{"compound": "In3AlGaN5", "space_group": "Cm", "method": "GFN1-xTB (tight binding)", "shear modulus (Hill average) [GPa]": 37.32, "Young's modulus (Hill average) [GPa]": 97.48, "highest zone-centre vibration of the computed cell [cm⁻¹]": 492.1, "Poisson's ratio (Hill average)": 0.306, "Vickers hardness (empirical estimate) [GPa]": 5.636, "longitudinal speed of sound in a polycrystal [km/s]": 4.893}
{"compound": "Cr2SOBr2", "system": "2D form", "method": "DFT (LDA)", "remark": "doubtful", "electron affinity [eV]": 5.19}
{"compound": "TaNbGa6", "space_group": "C2/m", "method": "PET-MAD-S 1.6 (machine-learned potential)", "remark": "without LO-TO splitting", "top optical phonon [cm⁻¹]": 244}
{"compound": "ScSn3", "space_group": "P63/mmc", "system": "Sc_Sn⁰ center, 24-atom cell", "method": "DFT-PBEsol", "density of states within about 0.4 eV of the Fermi level [states/eV per atom]": 0.599}
{"compound": "(11-20)-oriented theta-TaN surface", "space_group": "P-6m2", "system": "5.9 Å film", "method": "optB86b-vdW", "calculated band gap [eV]": 0.00, "measured": "bulk TaN (ε, hexagonal, P-62m): band gap = 0 eV (a metal, no gap)"}
{"compound": "C3GeSi6", "space_group": "Cm", "system": "Ga_C center (site 1 of 3), 1 in 9", "method": "PET-OMAD-S (machine-learned potential)", "substitution energy [eV]": 0.69}
{"compound": "Sn3Ge5", "space_group": "Cm", "method": "DFT-r2SCAN", "energy of formation [eV per atom]": 0.12}
{"compound": "CdSnS3", "space_group": "R32", "system": "Hf_Sn center, 1 in 6", "method": "DFT-PBEsol", "lattice constant a [Å]": 6.588, "lattice constant c [Å]": 17.49, "mean distance from the doped site to its 6 nearest neighbours [Å]": 2.540, "change in volume per atom [%]": -0.378}
{"compound": "MgCdZn2Se4", "space_group": "Pm", "method": "DFT-PBE", "mean electron mass [electron masses]": 0.11}
{"compound": "SrPb2Sn3O6", "system": "2D form", "method": "PBE0@PBE", "remark": "doubtful", "electron affinity [eV]": 0.87}
{"compound": "MgZn3O4", "space_group": "I222", "system": "under -1.5% of biaxial strain in the (100) plane", "method": "HSEsol", "calculated widest gap near the Fermi level [eV]": 2.857, "calculated gap between filled and empty levels [eV]": 2.857, "measured": "MgZn3O4 (alloy, P63mc): band gap = 3.83 eV (film, optical absorption)"}
{"compound": "(100)-oriented Ruddlesden-Popper Ba2ZrS4 surface", "system": "7.4 Å film", "method": "HSE06@PBE", "calculated smallest direct gap [eV]": 2.171}
{"compound": "graphite (C)", "space_group": "P63/mmc", "system": "2D form, 2 layers", "method": "DFT (LDA)", "remark": "doubtful", "work function [eV]": 4.52, "measured": "C (P63/mmc): work function = 4.8 eV (film, 7 layers, Kelvin probe force microscopy in ultra-high vacuum)"}
{"compound": "Ti3CrN4", "space_group": "P4/mmm", "method": "DFT-r2SCAN", "volume [Å³ per atom]": 9.4}
{"compound": "WMoS3Se", "space_group": "Pm", "method": "PBE+D3(BJ)", "calculated band gap [eV]": 0.77}
{"compound": "Ge2SSe", "space_group": "P21/m", "system": "2D form, 1 layer", "method": "rev-vdW-DF2", "energy of formation [eV per atom]": -0.19}
{"compound": "PtS2", "space_group": "P-3m1", "system": "2D form, 2 layers", "method": "PBE+D3(BJ)", "hole mass (harmonic mean over directions) [m_e]": 0.499}
{"compound": "TaSe2", "space_group": "P63/mmc", "method": "r²SCAN+rVV10", "density of states within about 0.2 eV of the Fermi level [states/eV per atom]": 0.772}
{"compound": "MgNi4S8", "space_group": "R-3m", "system": "V_S⁰ center (3-fold site), 26-atom cell", "method": "DFT-r2SCAN", "remark": "doubtful", "density of states within about 0.4 eV of the Fermi level [states/eV per atom]": 0.547}
{"compound": "(100)-oriented Fe2AlB2 MAB phase surface", "system": "5.8 Å film", "method": "DFT-r2SCAN", "density of states within about 0.2 eV of the Fermi level [states/eV per atom]": 0.535, "spin polarisation near the Fermi level [%]": -24.63, "largest spin moment on one atom [μB]": 2.048}
{"compound": "MgGeO3", "space_group": "C2/m", "system": "(100) surface, 10.7 Å film", "method": "DFT-PBEsol", "mean distance to the nearest neighbour [Å]": 1.872, "distance between the film's outermost nuclei [Å]": 9.512, "shortest distance between two atoms [Å]": 1.760}
{"compound": "(010)-oriented Ni2GeSi surface", "space_group": "Pmc21", "system": "5.7 Å film", "method": "DFT-PBE", "work function [eV]": 4.33}
{"compound": "SiS2", "space_group": "Pa-3", "method": "PET-OMat-S+D3(BJ) (machine-learned potential)", "energy of formation [eV per atom]": -0.37, "measured": "SiS2 (Ibam): formation enthalpy = -250.6 kJ/mol (298 K)"}
{"compound": "(10-10)-oriented rhombohedral GaF3 surface", "system": "7.2 Å film", "method": "SevenNet-0 (machine-learned potential)", "surface energy [J/m²]": 0.53}
{"compound": "rock-salt LiCl", "space_group": "Fm-3m", "system": "Pb substituting for Li, 1 in 16", "method": "DFT-PBE", "net spin moment of the cell [μB]": 1, "largest spin moment on one atom [μB]": 0.508}
{"compound": "(110)-oriented 3C-SiC surface", "system": "15.4 Å film, hydrogen-capped", "method": "DFT-PBEsol", "electron affinity [eV]": 3.47}
{"compound": "Ge4S7Se", "space_group": "R3m", "system": "V_Ge⁰ center (next to 6 S), 24-atom cell", "method": "DFT-PBEsol", "remark": "doubtful", "net spin moment of the cell [μB]": 0.243, "largest spin moment on one atom [μB]": 0.023}
{"compound": "Ge3SnSi2N8", "space_group": "C2", "method": "DFT-PBEsol", "static permittivity": 12.5}
{"compound": "(11-20)-oriented WC-type TaC surface", "system": "10.7 Å film", "method": "DFT-PBE", "surface energy [J/m²]": 2.49, "measured": "TaC (phase not stated): mean surface energy = 1.29 J/m² (1373 K)"}
{"compound": "(010)-oriented Hf5NbC6 surface", "space_group": "C2/m", "system": "14.7 Å film", "method": "DFT-PBE", "mean distance to the nearest neighbour [Å]": 2.236, "distance between the film's outermost nuclei [Å]": 12.87, "shortest distance between two atoms [Å]": 2.138}
{"compound": "Zr2CN", "space_group": "P4/mmm", "method": "PET-OMAD-S (machine-learned potential)", "energy of formation [eV per atom]": -1.51}
{"compound": "(101)-oriented L10 TiGa surface", "system": "9.1 Å film", "method": "DFT-PBEsol", "density of states within about 0.2 eV of the Fermi level [states/eV per atom]": 1.061}